rev-vdW-DF2 gives alpha-SnSe (Pnma, #62) (+1.5% shear deformation between [001] and [100]) a mean distance to the closest neighbouring atom of 2.780 Å, a minimum distance from Se to its nearest neighbors of 2.778 Å and a maximum first-shell bond length around selenium of 2.827 Å. DFT-PBEsol predicts that rhombohedral Ca2SeTe (R3m, #160) has a volume of 38.4 Å³ per atom. PET-OMat-S (machine-learned potential) predicts that trigonal HgCdZn2O4 (P3m1, #156) has a volume of 14.9 Å³ per atom. DFT-PBE predicts that Sn3CO8 (P3m1) has a volume of 23.2 Å³ per atom. DFT-HSE06 predicts that cubic BaCl2 (Fm-3m, #225) has a calculated lowest direct bandgap of 6.843 eV. DFT (LDA) predicts that tetragonal YNbO4 (P-4m2, #115) (at p = 1.5 GPa) has a volume of 10.8 Å³ per atom. Experiment gives YNbO4 (C2/c) at ambient pressure a volume of 12.22 Å³/atom (diffraction). DFT-PBEsol gives rhombohedral TiWVC2 (R3m, #160) a volume of 10.9 Å³ per atom. DFT-PBEsol gives Sc2AgCu (P4mm) (on the lattice of Ti2AgCu) an average DOS within approximately ±0.2 eV of the Fermi level of 0.949 states/eV per atom and a ⟨v_F⟩ of 1.717 10⁵ m/s. DFT-PBEsol predicts that monoclinic ScIn2GaN4 (Cm, #8) (-1% equibiaxial strain in (001)) has a volume of 13.9 Å³ per atom. RPBE gives Li3VO4 (Pmn21) a volume of 11.6 Å³ per atom. When it is measured, the volume is 10.65 Å³/atom (diffraction). Stillinger-Weber (force field) gives trigonal Hg2SeTe (P3m1, #156) a VRH shear modulus G of 16.06 GPa, an E_Hill of 43.20 GPa, a stiffness matrix element C11 of 68.80 GPa, a stiffness matrix element C12 of 36.85 GPa, a stiffness matrix element C13 of 33.37 GPa and a stiffness matrix element C33 of 72.77 GPa. PBE+D3(BJ) gives rhombohedral Ba2P (R-3m, #166) a calculated band gap of 0.00 eV. DFT (LDA) gives a two-dimensional (2D) nanosheet of PbSe a lowest zone-centre optic mode frequency (negative when imaginary) of 144.6 cm-1. PET-MAD-S 1.6 (machine-learned potential) gives Sc3Y2AlN6 (P3m1) (remark: without LO-TO splitting) a highest-frequency Γ mode without LO–TO splitting of 780 cm-1. DFT-PBE predicts that WCu (P4/mmm) has a formation energy of 0.36 eV/atom. DFT-PBE gives a two-dimensional (2D) nanosheet of AuCl a reciprocal of the direction-averaged inverse hole effective mass of 0.566 m₀ and an average in-plane Young's modulus Y_2D of 6.18 N/m.